Calculated properties

Calculations on alpha-calcium tetraborate with DFT-LDA yield a volume of 9.5 Å³ per atom.

Calculations on cubic vacancy-ordered double perovskite rubidium hexaiodotellurate with r2SCAN0 yield a lattice constant a of 11.712 Å.

When Ta (Im-3m) is measured, the longitudinal speed of sound is 4240 m/s (293 K), the transverse speed of sound is 2040 m/s (polycrystal) and the Debye temperature is 240 K (calorimetric, limit at 0 K). Calculations on Ta (Im-3m) with r²SCAN yield a longitudinal speed of sound of 4.19 km/s, a transverse speed of sound of 2.00 km/s and a Debye temperature of 255 K.

Calculations on VCo<sub>3</sub> (#194) with BEEF-vdW, with its ensemble's spread yield a formation energy of -0.12 eV per atom.

With MS2, we obtain for perovskite sodium manganese trifluoride an elastic constant C33 of 95.6 GPa, an elastic constant C44 of 19.5 GPa and an elastic constant C66 of 26.0 GPa.

With r2SCAN+rVV10, we obtain for CdI2-type zirconium diselenide (remark: the highest of several in any direction) a LO phonon at Γ of 264 cm⁻¹.

As measured, Y3Sc2Al3O12 (Ia-3d) has a = 12.324 Å. Calculations on Y3Sc2Al3O12 (Ia-3d) with LAK yield a lattice constant a of 12.418 Å.

Measurements on EuPd2Si2 (I4/mmm) find a = 4.242, c = 9.88 Å (295 K, synchrotron powder X-ray diffraction). Calculations on EuPd<sub>2</sub>Si<sub>2</sub> (#139) with r2SCAN+D4 yield a lattice constant a of 4.210 Å and a lattice constant c of 9.927 Å.

Measurements on Cr3C2 (Pnma) find a formation enthalpy of -85.4 kJ/mol (298 K). With r2SCANh, we obtain for Cr3C2 (Pnma) a formation energy of 0.17 eV per atom.

With revPBE, we obtain for PrNi<sub>5</sub> (#191) (remark: 4f moments left out) a spin moment of Ni of 0.40 μB.

In the lab, CuFe2O4 (spinel) shows a saturation moment per atom of 0.186 μB. With r2SCAN0, we obtain for inverse spinel CuFe2O4 (Imma) a net magnetic moment of 0.14 μB per atom.

Measurements on RbBr (Fm-3m) find a bulk modulus of 16 GPa (4.2 K). With r²SCAN, we obtain for rocksalt rubidium bromide a bulk modulus of 14 GPa.

With AM05, we obtain for 1T-hafnium ditelluride a volume of 29.9 Å³ per atom.

Experiment gives TiC (Fm-3m) a bulk modulus of 242 GPa (NaCl structure, from elastic constants). With HSE06+D3, we obtain for rocksalt titanium carbide (#225) a bulk modulus of 296 GPa.

As measured, HgCl2 (Pnma) has a band gap of 4.4 eV. With G0W0 from r2SCAN, we obtain for mercury(II) chloride (#62) (on the r2SCAN+rVV10 structure) a calculated band gap of 5.17 eV.

In the lab, Cs2Hg6S7 (P42nm) shows a = 14.063, c = 4.189 Å (tetragonal, 215 K). Calculations on Cs2Hg6S7 (P42nm) with vdW-DF-cx yield a lattice constant a of 13.988 Å and a lattice constant c of 4.168 Å.

Measurements on CdSnP2 (I-42d) find a band gap of 1.16 eV (300 K, reflectance spectra). With r2SCAN+rVV10, we obtain for chalcopyrite cadmium tin phosphide a calculated band gap of 0.81 eV.

Experiment gives NaH (Fm-3m) a formation enthalpy of -13.7 kcal/mol (rock-salt, 298 K). Calculations on NaCl-type sodium hydride with SCAN yield a formation energy of -0.30 eV per atom.

Experiment gives Cr3Si (Pm-3n) a = 4.558 Å (cubic). With rVV10, we obtain for A15 trichromium silicide a lattice constant a of 4.528 Å.

Calculations on Ba<sub>3</sub>ThSe<sub>7</sub> (#44) with vdW-DF-cx yield a lattice constant a of 5.783 Å, a lattice constant b of 12.384 Å and a lattice constant c of 9.457 Å.

With optB88-vdW, we obtain for Fe<sub>2</sub>CoGa (#216) a formation energy of -0.12 eV per atom.

With r2SCAN0, we obtain for antifluorite magnesium plumbide (on the r2SCAN structure) a calculated band gap of 1.05 eV.

Measurements on CoF2 (P42/mnm) find a formation enthalpy of -692 kJ/mol (single crystal, 298 K). With rev-vdW-DF2, we obtain for CoF2 (P42/mnm) a formation energy of -1.77 eV per atom.

When CoSb2O6 (P42/mnm) is measured, a = 4.65, c = 9.276 Å (trirutile). With BLYP, we obtain for CoSb2O6 (P42/mnm) a lattice constant a of 4.777 Å and a lattice constant c of 9.562 Å.